Crystal & Space group & Case & Functional & Remark & Ionization potential [eV] & experiment \\
\hline
ordered Al$_{0.75}$Ga$_{0.25}$P & Cm, No. 8 & (010) facet, 7.7 Å film & PBE0@PBE & - & 6.6 & - \\
InAs & - & film with its surfaces parallel to the (110) planes, about 9 Å thick & HSE06@PBE & doubtful: the k-mesh, or the interpolation on it, may be too coarse & 5.2 & - \\
ordered PtTe$_{0.5}$S$_{1.5}$ & - & two-dimensional (2D) nanosheet & DFT (PBE) & - & 5.7 & - \\
wurtzite MgO & P63mc & (10-10) surface, 8.6 Å film & DFT (r2SCAN) & - & 5.7 & MgO (Fm-3m): ionisation energy 6.7 eV (MIES) \\
ordered Hf$_{0.5}$Zr$_{0.5}$O$_2$ & Pmmn, No. 59 & (100) facet, 5.3 Å film & HSE06@PBE & - & 5.7 & - \\
Sb$_4$SSe$_2$Te$_3$ & Cm, No. 8 & two-dimensional (2D) nanosheet, 3 layers & r²SCAN+rVV10 & doubtful & 4.2 & - \\
Li$_3$AuS$_2$ & Ibam, No. 72 & (010) facet, 11.2 Å film & DFT (PBE) & - & 4.2 & - \\
WMoTe4 & Pmma & sheet, 2 layers & HSE06@PBE & - & 4.8 & - \\
ordered HgS$_{0.5}$Se$_{0.5}$ & P3m1, No. 156 & (11$\bar{2}$0) facet, 6.4 Å film & DFT (PBEsol) & - & 5.7 & - \\
HgTe & P3221 & (10-10) surface, 17.8 Å film & BLYP & - & 4.8 & HgTe (F-43m): ionisation energy 5.5 eV (photoelectric threshold) \\
chalcopyrite CuGaSe$_2$ & - & (110) facet, 8.0 Å film & DFT (r2SCAN) & - & 5.3 & - \\
Ga$_3$AsSb$_2$ & P3m1, No. 156 & (11$\bar{2}$0) facet, 8.5 Å film & DFT (PBE) & - & 4.5 & - \\
GaSe & P$\bar{6}$m2, No. 187 & two-dimensional (2D) nanosheet, 4 layers & HSE06@PBE & - & 5.5 & GaSe (P-6m2): ionisation energy 5.4 eV (ultraviolet photoemission in ultrahigh vacuum) \\
Ge$_2$CO$_2$ & I$\bar{4}$m2, No. 119 & two-dimensional (2D) nanosheet, 5 layers & SCAN & - & 7.8 & - \\
ordered In$_{0.5}$Ga$_{0.5}$Bi & P3m1, No. 156 & (11$\bar{2}$0) facet, 4.6 Å film & DFT (PBE) & - & 4.4 & - \\
beta-GaAlO$_3$ & - & (100) facet, 5.9 Å film & DFT (LDA) & - & 7.6 & - \\